Calculated properties

TaNb₂Mo₃ (P4/mmm, tetragonal) | PET-MAD-S 1.6 (machine-learned potential) | elastic constant C44: 54.82 GPa | Poisson's ratio (Hill average): 0.316 | longitudinal speed of sound in a polycrystal: 4.828 km/s | transverse speed of sound in a polycrystal: 2.506 km/s | elastic Debye temperature: 325.9 K
cadmium monoxide (P4₂/mnm, tetragonal) | DFT-PBEsol | elastic constant C44: 13.76 GPa | Poisson's ratio (Hill average): 0.430
Tl₂SbBi (I-42d, tetragonal) | PET-MAD-S 1.6 (machine-learned potential) | elastic constant C44: 19.41 GPa | Poisson's ratio (Hill average): 0.343 | longitudinal speed of sound in a polycrystal: 2.625 km/s | transverse speed of sound in a polycrystal: 1.282 km/s | elastic Debye temperature: 126.5 K
TaRh₂Al₃ (P4mm, tetragonal) | MACE-MPA-0 (machine-learned potential) | elastic constant C44: 107.7 GPa | Poisson's ratio (Hill average): 0.349 | longitudinal speed of sound in a polycrystal: 5.398 km/s | transverse speed of sound in a polycrystal: 2.598 km/s | elastic Debye temperature: 355.5 K
CaZn₃S₂Se₂ (R3m, rhombohedral) | hybrid DFT (HSE06) | elastic constant C44: -19.63 GPa
Mg₂HgZnS₄ (R3m, rhombohedral) | PET-MAD-S 1.6+D3(BJ) (machine-learned potential) | elastic constant C44: 16.46 GPa | Poisson's ratio (Hill average): 0.361 | longitudinal speed of sound in a polycrystal: 4.634 km/s | transverse speed of sound in a polycrystal: 2.161 km/s | elastic Debye temperature: 257.1 K
Hf₄InC₂Se (P-6m2, hexagonal) | PET-OMAD-S (machine-learned potential) | elastic constant C44: 96.07 GPa | Poisson's ratio (Hill average): 0.225 | longitudinal speed of sound in a polycrystal: 4.750 km/s | transverse speed of sound in a polycrystal: 2.831 km/s | elastic Debye temperature: 367.5 K
PbAgBi (P63mc) | PET-OMAD-S (machine-learned potential) | elastic constant C44: 18.54 GPa | Poisson's ratio (Hill average): 0.397 | longitudinal speed of sound in a polycrystal: 2.390 km/s | transverse speed of sound in a polycrystal: 0.987 km/s | elastic Debye temperature: 110.5 K
HfAu5Al (P4/mmm) | SevenNet-0 (machine-learned potential) (remark: doubtful: it relaxed to a cell whose proportions differ from the given one's by over 8%) | elastic constant C44: 13.83 GPa | Poisson's ratio (Hill average): 0.447 | longitudinal speed of sound in a polycrystal: 2.935 km/s | transverse speed of sound in a polycrystal: 0.907 km/s | elastic Debye temperature: 116.1 K
GaY₂Ag (Fm-3m, cubic) | DFT-PBEsol | elastic constant C44: 41.77 GPa | Poisson's ratio (Hill average): 0.305 | longitudinal speed of sound in a polycrystal: 4.273 km/s | transverse speed of sound in a polycrystal: 2.263 km/s | elastic Debye temperature: 266.1 K
TaTe₂H (R3m, rhombohedral) | PET-OMAD-S+D3(BJ) (machine-learned potential) | elastic constant C44: 41.92 GPa | Poisson's ratio (Hill average): 0.193
Y₂ScGaN (P4/mmm, tetragonal) | PET-MAD-S 1.6 (machine-learned potential) | elastic constant C44: 65.34 GPa | Poisson's ratio (Hill average): 0.213 | longitudinal speed of sound in a polycrystal: 5.661 km/s | transverse speed of sound in a polycrystal: 3.417 km/s | elastic Debye temperature: 414.9 K
Rh₂AuGe (P4/mmm, tetragonal) | DFT-PBEsol | elastic constant C44: 91.50 GPa
InGa4P4Sb (R3m) | PET-MAD-S 1.6 (machine-learned potential) | elastic constant C44: 32.85 GPa | Poisson's ratio (Hill average): 0.263 | Vickers hardness (empirical estimate): 5.791 GPa | longitudinal speed of sound in a polycrystal: 5.073 km/s | transverse speed of sound in a polycrystal: 2.876 km/s | elastic Debye temperature: 335.3 K
YPdZnGe₂ (I-4m2, tetragonal) | MACE-MPA-0 (machine-learned potential) | elastic constant C44: 36.66 GPa | Poisson's ratio (Hill average): 0.332 | longitudinal speed of sound in a polycrystal: 4.451 km/s | transverse speed of sound in a polycrystal: 2.232 km/s | elastic Debye temperature: 282.8 K
Y3SbTe2 (P-3m1) | PET-OMat-S (machine-learned potential) | elastic constant C44: 45.58 GPa | Poisson's ratio (Hill average): 0.317 | longitudinal speed of sound in a polycrystal: 3.940 km/s | transverse speed of sound in a polycrystal: 2.042 km/s | elastic Debye temperature: 220.0 K
TiRuGa (P-62m, hexagonal) | PET-OMat-S (machine-learned potential) | elastic constant C44: 87.09 GPa | Poisson's ratio (Hill average): 0.349 | longitudinal speed of sound in a polycrystal: 5.512 km/s | transverse speed of sound in a polycrystal: 2.651 km/s | elastic Debye temperature: 360.3 K
B₃P₂Bi (P3m1, trigonal) | PET-OMAD-S (machine-learned potential) | elastic constant C44: 84.07 GPa | Poisson's ratio (Hill average): 0.211 | longitudinal speed of sound in a polycrystal: 6.529 km/s | transverse speed of sound in a polycrystal: 3.952 km/s | elastic Debye temperature: 537.3 K
Ti₆Si₂C (P4/mmm, tetragonal) | PET-MAD-S 1.6 (machine-learned potential) | elastic constant C44: 74.72 GPa | Poisson's ratio (Hill average): 0.292 | longitudinal speed of sound in a polycrystal: 7.056 km/s | transverse speed of sound in a polycrystal: 3.822 km/s | elastic Debye temperature: 519.7 K
CsLiSnF6 (P312) | SevenNet-0 (machine-learned potential) | elastic constant C44: 9.80 GPa | Poisson's ratio (Hill average): 0.303 | longitudinal speed of sound in a polycrystal: 3.097 km/s | transverse speed of sound in a polycrystal: 1.648 km/s | elastic Debye temperature: 205.1 K
CsScS₂ (R-3m, rhombohedral) | SevenNet-l3i5 (machine-learned potential) | elastic constant C44: 24.98 GPa | Poisson's ratio (Hill average): 0.263 | longitudinal speed of sound in a polycrystal: 4.631 km/s | transverse speed of sound in a polycrystal: 2.627 km/s | elastic Debye temperature: 293.2 K
Mg₂SiSe₄ (I-42m, tetragonal) | PET-OMat-S (machine-learned potential) | elastic constant C44: 16.35 GPa | Poisson's ratio (Hill average): 0.333 | longitudinal speed of sound in a polycrystal: 3.530 km/s | transverse speed of sound in a polycrystal: 1.766 km/s | elastic Debye temperature: 194.9 K
Rh₃P₃I₅Br (P31m, trigonal) | rVV10 | elastic constant C44: 7.75 GPa | Poisson's ratio (Hill average): 0.317
AlInS₂ (R-3m, rhombohedral) | MACE-MPA-0 (machine-learned potential) | elastic constant C44: 5.41 GPa | Poisson's ratio (Hill average): 0.365 | longitudinal speed of sound in a polycrystal: 4.236 km/s | transverse speed of sound in a polycrystal: 1.954 km/s | elastic Debye temperature: 236.8 K
caesium silver bismuth bromide double perovskite, under 2 GPa pressure | DFT-PBEsol | elastic constant C44: 7.95 GPa | Poisson's ratio (Hill average): 0.352 | longitudinal speed of sound in a polycrystal: 3.164 km/s | transverse speed of sound in a polycrystal: 1.514 km/s | elastic Debye temperature: 158.2 K [experiment: Cs2AgBiBr6 (Fm-3m) at ambient pressure: C44 8.56 GPa (single crystal, inelastic X-ray scattering)]
Ba₂CuZnSn₂ (P-6m2, hexagonal) | PET-OMAD-S (machine-learned potential) | elastic constant C44: 20.70 GPa | Poisson's ratio (Hill average): 0.282 | longitudinal speed of sound in a polycrystal: 3.296 km/s | transverse speed of sound in a polycrystal: 1.816 km/s | elastic Debye temperature: 194.2 K
SnGe3Si6 (I-4m2) | GFN1-xTB (tight binding) | elastic constant C44: 38.43 GPa | Poisson's ratio (Hill average): 0.307 | Vickers hardness (empirical estimate): 5.169 GPa | longitudinal speed of sound in a polycrystal: 5.872 km/s | transverse speed of sound in a polycrystal: 3.098 km/s | elastic Debye temperature: 359.9 K
MgCu₄P₂ (P4₂/mnm, tetragonal) | PET-OMAD-S (machine-learned potential) | elastic constant C44: 38.25 GPa | Poisson's ratio (Hill average): 0.358 | longitudinal speed of sound in a polycrystal: 5.216 km/s | transverse speed of sound in a polycrystal: 2.455 km/s | elastic Debye temperature: 347.5 K
SrCd₂Bi₂ (P-3m1, trigonal) | PET-MAD-S 1.6 (machine-learned potential) | elastic constant C44: 10.57 GPa | Poisson's ratio (Hill average): 0.308 | longitudinal speed of sound in a polycrystal: 2.769 km/s | transverse speed of sound in a polycrystal: 1.459 km/s | elastic Debye temperature: 151.6 K
MgPrZn (P-62m, hexagonal) | PET-OMat-S (machine-learned potential) | elastic constant C44: 26.60 GPa | Poisson's ratio (Hill average): 0.344 | longitudinal speed of sound in a polycrystal: 3.615 km/s | transverse speed of sound in a polycrystal: 1.762 km/s | elastic Debye temperature: 202.0 K
CdInGaTe₄ (I-4, tetragonal) | PET-OMat-S (machine-learned potential) | elastic constant C44: 17.99 GPa | Poisson's ratio (Hill average): 0.251 | longitudinal speed of sound in a polycrystal: 2.732 km/s | transverse speed of sound in a polycrystal: 1.575 km/s | elastic Debye temperature: 158.7 K
Cs₂NaSbSe₄ (I-42m, tetragonal) | MACE-MPA-0+D3(BJ) (machine-learned potential) | elastic constant C44: 3.79 GPa | Poisson's ratio (Hill average): 0.324 | longitudinal speed of sound in a polycrystal: 2.489 km/s | transverse speed of sound in a polycrystal: 1.270 km/s | elastic Debye temperature: 130.5 K